{"compound": "Ruddlesden-Popper Sr2SnO4", "space_group": "I4/mmm", "system": "+1.6% biaxial strain in the (110) plane, other dimensions held", "method": "PET-OMAD-S (machine-learned potential)", "energy difference ΔE with respect to the unstrained lattice [meV/atom]": 6.447, "average of the two in-plane principal stresses (tension taken as positive) [GPa]": 4.212}
{"compound": "wurtzite AlSb", "observed": "AlSb (F-43m): volume 28.86 Å³/atom (diffraction)", "method": "r²SCAN", "V/N [Å³ per atom]": 29.6}
{"compound": "MnBi2Te4", "system": "sheet", "method": "r²SCAN", "ionization potential (IP) [eV]": 5.10}
{"compound": "Ba", "space_group": "Im-3m", "observed": "shear modulus 5 GPa, Young's modulus 12.7 GPa (bcc), C11 12.6 GPa (single crystal), C12 8 GPa (single crystal)", "method": "PBEsol", "average DOS within approximately ±0.2 eV of the Fermi level [states/eV per atom]": 1.213, "average v_F [10⁵ m/s]": 4.013, "isotropic shear modulus μ (Hill approximation) [GPa]": 6.41, "Hill-averaged Young's modulus [GPa]": 15.63, "single-crystal elastic constant C11 [GPa]": 12.87, "single-crystal elastic constant C12 [GPa]": 7.47}
{"compound": "Mg₄S₃Te", "space_group": "P3m1", "method": "PBEsol", "elastic-constant Debye temperature T_D [K]": 272.5}
{"compound": "InSbSeTe2", "space_group": "P21/m", "method": "SCAN", "remark": "doubtful: it includes the strain energy of another functional's geometry", "heat of formation [eV per atom]": -0.27}
{"compound": "Cu₈O₂SeS", "space_group": "F4̄3m", "system": "ε_biax = -3% in the (001) plane, all other strains zero", "method": "PET-OMat-S (machine-learned potential)", "energy difference ΔE with respect to the unstrained lattice [meV/atom]": 15.60, "average of the two in-plane principal stresses (tension taken as positive) [GPa]": -5.361}
{"compound": "LiBiO₃ (lithium bismuth oxide)", "space_group": "R3̄", "method": "MACE-MPA-0 (machine-learned potential)", "single-crystal elastic constant C11 [GPa]": 149.6, "single-crystal elastic constant C12 [GPa]": 69.43, "single-crystal elastic constant C13 [GPa]": 13.41, "single-crystal elastic constant C33 [GPa]": 71.79, "single-crystal elastic constant C44 [GPa]": 0.64}
{"compound": "TiVO₄ (titanium vanadium oxide)", "space_group": "I4̄m2", "system": "initial space group: Pmn21", "method": "r²SCAN", "V/N [Å³ per atom]": 11.0}
{"compound": "SrSi₂ (strontium silicide)", "space_group": "P6/mmm", "method": "r²SCAN", "lowest Γ-point phonon frequency excluding acoustic modes (imaginary reported as negative) [cm⁻¹]": -66.19}
{"compound": "In₄SeS₃", "space_group": "Pm", "system": "shear strain of +1.2% between the [001] and [010] directions", "method": "MS2", "remark": "doubtful: the k-points may have missed a band edge, or a crossing of bands", "average electron effective mass [m0]": 0.34}
{"compound": "Ge", "observed": "volume 22.63 Å³/atom (diffraction)", "method": "LDA", "V/N [Å³ per atom]": 22.6}
{"compound": "SrCa2Ni3O6", "space_group": "Cmmm", "method": "PBE", "total magnetic moment per atom [Bohr magnetons per atom]": 0.11}
{"compound": "Pb₂FeTaO₆ (lead iron tantalum oxide)", "space_group": "Pmm2", "system": "ε_biax = +2% in the (010) plane, all other strains zero", "method": "PET-OMat-S (machine-learned potential)", "remark": "not the ground state", "energy difference ΔE with respect to the unstrained lattice [meV/atom]": 8.579, "average of the two in-plane principal stresses (tension taken as positive) [GPa]": 4.682}
{"compound": "SiO₂", "space_group": "P6₂22", "system": "ε_biax = +1.5% in the (101̄0) plane, all other strains zero", "observed": "unstrained SiO2 (quartz, P3121): band gap 9.0 eV (approximate)", "method": "HSE06@PBE", "calculated VBM–CBM gap [eV]": 7.30}
{"compound": "V₂WMoS₈ (vanadium tungsten molybdenum sulfide)", "space_group": "P6̄m2", "system": "biaxial ε_∥ = -1.5%, (0001) plane", "method": "rev-vdW-DF2", "V/N [Å³ per atom]": 17.1}
{"compound": "TaS₂ (tantalum sulfide)", "system": "two-dimensional structure, -2% equibiaxial in-plane strain", "method": "MS2", "work function Φ [eV]": 6.00}
{"compound": "NiAs-type PtBi", "observed": "volume 22.13 Å³/atom (diffraction)", "method": "PBE", "V/N [Å³ per atom]": 23.9}
{"compound": "Pb₂O₃ (lead oxide)", "space_group": "P2₁/c", "system": "+1.2% strain applied along the [100] axis", "method": "HSEsol", "calculated min. direct gap [eV]": 2.101}
{"compound": "BiTaC₂ (bismuth tantalum carbide)", "space_group": "R3m", "method": "PET-OMat-S+D3(BJ) (machine-learned potential)", "V/N [Å³ per atom]": 18.3}
{"compound": "intermetallic Fe₄CoPtNi₄", "space_group": "Pm", "system": "biaxial ε_∥ = +1.5%, (001) plane", "method": "EAM (force field)", "energy difference ΔE with respect to the unstrained lattice [meV/atom]": 4.901, "average of the two in-plane principal stresses (tension taken as positive) [GPa]": 4.388}
{"compound": "Hf3SiO8", "space_group": "C2/m", "method": "PBE", "V/N [Å³ per atom]": 11.4}
{"compound": "Mg₂TiSiO₆", "space_group": "R3", "method": "HSE03", "calculated min. direct gap [eV]": 5.043}
{"compound": "GaAlP₂ (gallium aluminum phosphide)", "space_group": "P4̄m2", "system": "-1.5% strain applied along the [100] axis", "method": "PBEsol", "unit-cell edge length c [Å]": 5.490, "ρ [g/cc]": 3.272, "average nearest-neighbor distance [Å]": 2.351, "minimum first-shell distance around P [Å]": 2.349, "longest center-to-vertex distance in the P coordination polyhedron [Å]": 2.363, "strain averaged over the two transverse directions [%]": 0.374}